ordered Ga₀.₂Al₀.₈Sb [Imm2] | LDA | volume per atom 28 Å³/atom
ReNbTe₄ [P3m1], at 3 GPa | rev-vdW-DF2 | volume per atom 24 Å³/atom
3R-copper indium oxide | r2SCAN | volume per atom 14 Å³/atom [experiment: volume = 13.60 Å³/atom (diffraction)]
PdPtSn2 [Pmn21] | PBEsol | volume per atom 19 Å³/atom